scandium oxide (Sc₂O₃) in R-3c by DFT-LDA => mean atomic volume 11.2 Å^3/atom; vs measured: Sc2O3 (Ia-3): volume = 11.92 Å³/atom (diffraction)
Cs₄IrS₄ in C2/m, +3% strain along [100], no Poisson relaxation by DFT (PBEsol) (remark: not the ground state) => largest local magnetic moment (spin contribution) 1.244 Bohr magnetons, strain-induced change in total energy 3.032 meV/atom, uniaxial stress σ (positive in tension) 0.905 GPa
Fe₂CoB₂ in Immm, at 10 GPa by DFT (PBEsol) => N(E) within ~0.2 eV of EF 0.758 states/eV per atom, spin polarization near EF -26.10 %, largest local magnetic moment (spin contribution) 1.556 Bohr magnetons, magnetocrystalline anisotropy energy E_MCA (positive favors an easy axis) -0.053 meV/atom, magnetocrystalline anisotropy energy per unit volume (positive values favor an easy axis) -1.055 MJ/m³, orbital magnetic moment of the most magnetic element 0.030 Bohr magnetons
Cd₃SnSeTe₃ in R3m by HSE06 hybrid DFT => N(E) within ~0.2 eV of EF 0.117 states/eV per atom
W₂VO₆ in P4₂/mnm by DFT (PBEsol) => N(E) within ~0.4 eV of EF 0.443 states/eV per atom, spin polarization near EF 29.58 %, largest local magnetic moment (spin contribution) 1.116 Bohr magnetons
δ-gallium selenide in P6₃mc, -1.2% uniaxial deformation along [1-100] by HSE06+D3 => computed direct band gap 2.038 eV, strain-induced change in total energy 0.752 meV/atom, uniaxial stress σ (positive in tension) -1.136 GPa; vs measured: GaSe (P63mc): band gap = 3.5 eV (film, 1 layer, 77 K, scanning tunnelling spectroscopy)
HfIr₂Cu in P4/mmm by DFT (PBEsol) => enthalpy of formation -0.60 eV atom⁻¹
O₂BrF in Cc by r2SCAN+D3(BJ) (remark: doubtful: two programs disagree under rev-vdW-DF2) => mean atomic volume 15.9 Å^3/atom
mu-Ta₇Co₆ by r2SCAN meta-GGA => N(E) within ~0.4 eV of EF 0.961 states/eV per atom
BaCuCrF₆ in C2 by HSE06 hybrid DFT => largest local magnetic moment (spin contribution) 2.871 Bohr magnetons, median optical transition energy 12.77 eV
La₆C₂SnSb in Fm-3m by MACE-MPA-0 (machine-learned potential) => lowest optical-branch frequency at the BZ center (negative for an imaginary mode) -59.51 cm-1
In₃ScO₆ in R-3, under +3.6% shear between [11-20] and [0001] by r2SCAN meta-GGA => strain-induced change in total energy 3.592 meV/atom, shear stress τ 2.437 GPa